rhombohedral BiAlO$_{3}$ (R3m, #160), 2.5 GPa by PBE0@PBE → calculated min. direct gap 4.672 eV
monoclinic Sn$_{2}$Ge$_{2}$SSe$_{3}$ (Pm, #6) by rev-vdW-DF2 → calculated min. direct gap 0.757 eV
YNbO4 (P-4m2) by rSCAN → calculated min. direct gap 2.546 eV [observed: YNbO4 (monoclinic fergusonite, C2/c): band gap = 4.56 eV (powder, 300 K, diffuse reflectance)]
monoclinic MgCdZn$_{2}$Se$_{4}$ (Pm, #6) by LDA → calculated min. direct gap 0.940 eV